DFT results

Within DFT-r2SCAN, La3AlTe6 (Cmc21) is found to have a magnetization M of 0.00 μ_B/atom. Within DFT-r2SCAN, the (101) surface of Nb4V2Si5 (Ibam) is found to have an electron work function of 4.14 eV. Within Boltzmann equation in the hybrid HSE06, CaO3 (Aea2) (temperature: 300) is found to have a mean phonon thermal conductivity at 300 K from Boltzmann transport with the HSE06 hybrid functional of 3.14 W/m-K, a min. principal κL (300 K, BTE, HSE06) of 3.07 W/m-K, a max-to-min anisotropy ratio of the phonon thermal conductivity at 300 K from HSE06 BTE calculations of 1.07, an average phonon linewidth-to-frequency ratio at 300 K from the Boltzmann transport equation with HSE06 of 6.43 % and a coherence fraction κC/κL at 300 K (HSE06, BTE) of 12.71 %. Y2MgPd3 (No. 164) was studied in DFT-r2SCAN, where its magnetization M equals 0.00 μ_B/atom. Within Boltzmann equation in r²SCAN, TlLaS2 (No. 166) is found to have an off-diagonal share of the lattice thermal conductivity at 300 K from r2SCAN Boltzmann transport of 6.20 %, a max-to-min anisotropy ratio of the phonon thermal conductivity at 300 K from r²SCAN BTE calculations of 2.11, a lowest directional κL at 300 K (r2SCAN, phonon BTE) of 0.80 W/m-K, a r2SCAN average phonon linewidth-to-frequency ratio at 300 K of 4.8 % and a lattice thermal conductivity (κxx + κyy + κzz)/3 at 300 K in r2SCAN of 1.38 W/m-K. BaAu4Al4 (No. 87) was studied in DFT-r2SCAN, where its magnetization M equals 0.00 μ_B/atom. Within DFT-PBEsol, orthorhombic GdScO3 (temperature: 300, grain: 20) (remark: without scattering by spins) is found to have a lattice thermal conductivity along the most conductive direction at 300 K from the Boltzmann transport equation with PBEsol of 3.48 W/m-K, a κl,avg (300 K, isotopically pure, BTE, PBEsol) of 3.36 W/m-K, a lattice thermal conductivity along the a axis at 300 K from the Boltzmann transport equation with the PBEsol functional of 3.32 W/m-K, a BTE-calculated LTC parallel to the b axis at 300 K using the PBEsol functional of 3.19 W/m-K and a phonon contribution to the thermal conductivity along c at 300 K (Peierls–Boltzmann equation, GGA-PBEsol) of 3.48 W/m-K. Experimentally, it has a thermal conductivity of 3.5 W/(m K) (350 K, 3-omega). Ga2AlN3 (Cmc21) was studied in a fit to the RPA's screening (on r²SCAN's bands), where its screening wavenumber equals 1.42 Å⁻¹.